DFT results

compound & space group & system & method & remark & result & experimental value \\
\hline
Mg2Zr5O12 & P-1 & - & r2SCAN & - & net magnetic moment μ 0.0 μ_B/atom & - \\
Ag2GaAlO4 & P-3m1 & - & r2SCAN & - & volume per atom 12 Å3/atom & - \\
IrPSe & P213 & wavelength: 430, thickness: 400, diameter: 20, bias: 0.8, gap: HSE06, bands: semilocal & AMSET (on r2SCAN's bands) & - & μ$_e$ in the photodiode 306.3 cm²/(V s); photodiode hole mobility μ$_h$ 237.4 cm²/(V s) & - \\
K$_2$Ba$_2$ZrSb$_2$Te$_2$ & P2$_1$/c & - & r2SCAN & - & calculated electronic band gap 1.5 eV & - \\
NaCuO$_2$ & C2/m & - & r2SCAN+rVV10 & - & density 4.43 g cm⁻³; energy relative to competing phases -87 meV atom⁻¹; E$_{coh}$ 3.93 eV atom⁻¹ & - \\
PbGdFeTiO$_6$ & P2$_1$ & - & HSE06, on the structure from r2SCAN, of the electrons alone, at long wavelengths & - & Δn (HSE06) 0.044; n (HSE06) 2.407 & - \\
MgHf$_3$N & Cmcm & - & Eliashberg theory (on r2SCAN's linear response, with PBEsol's spin-orbit correction) & - & electron–phonon coupling constant times mean square phonon energy (r2SCAN, including any spin–orbit correction) 237 meV²; ω$_{ln}$ 15.0 meV & - \\
Gd7ScMo6O30 & R-3 & temperature: 300 & Boltzmann equation in r2SCAN+U & without scattering by spins & isotropically averaged lattice contribution to the thermal conductivity at 300 K (DFT+U, r2SCAN functional) 1.50 W/m·K; minimum over directions of the lattice thermal conductivity κ$_l$ at 300 K from Boltzmann transport using r2SCAN with a Hubbard U correction 1.48 W/m·K; ratio of κ$_{ph}$ along the most conductive direction to that along the least conductive (300 K, Boltzmann equation, r²SCAN+U) 1.04 & - \\
Cd2ZnGa3As3S3 & Pmm2 & - & r2SCAN & - & bulk elastic modulus 68 GPa & - \\
Mg$_2$Si$_5$N$_8$ & Cc & - & r2SCAN & - & net magnetic moment μ 0.0 μ_B/atom & - \\
tetragonal SnP & - & - & isotropic Eliashberg theory in r2SCAN & - & T$_c$ (iso. Eliashberg, r2SCAN) 0.2 K & SnP (Fm-3m): superconducting temperature = 2.8 K \\
MoRe & Pm$\bar{3}$m & - & r2SCAN & - & ω$_{ln}$ 14.2 meV; clean-limit London penetration depth (r2SCAN) 33 nm; intrinsic coherence length ξ$_0$ from r²SCAN 20 nm; r2SCAN superconducting gap anisotropy on the Fermi surface 33 %; twice the first moment of the Eliashberg function α²F(ω) in r2SCAN 384 meV² & - \\
SrCa6Pd3O12 & P2/c & - & r2SCAN & - & calculated smallest direct gap 1.91 eV & - \\
Zn2GeSiP4 & I-4 & - & r2SCAN & - & κ$_{ph}$,a (300 K, r2SCAN BTE) 31.26 W/m·K; b-axis lattice thermal conductivity at 300 K from the Boltzmann transport equation with r2SCAN 31.26 W/m·K; lattice contribution to the c-axis thermal conductivity at 300 K from Boltzmann transport theory at the r2SCAN level 29.44 W/m·K; phonon mean free path at 50% cumulative lattice thermal conductivity at 300 K (BTE, r2SCAN) 644.9 nm; direction-averaged phonon thermal conductivity of the isotopically pure crystal at 300 K from the Boltzmann transport equation with r2SCAN 31.90 W/m·K; relative weight of four-phonon processes in the scattering of heat-conducting phonons at 300 K (r2SCAN Boltzmann transport) 6.2 % & - \\
Co$_6$NiCuB$_4$ & Pm & - & r2SCAN & - & density 8.29 g cm⁻³; energy relative to competing phases 74 meV atom⁻¹; E$_{coh}$ 5.27 eV atom⁻¹; total density of states (TDOS) at E$_F$ 0.40 per eV per atom & - \\
Mg$_2$Si$_5$O$_{12}$ & Ima2 & - & r2SCAN & - & volume per atom 14 Å3/atom & - \\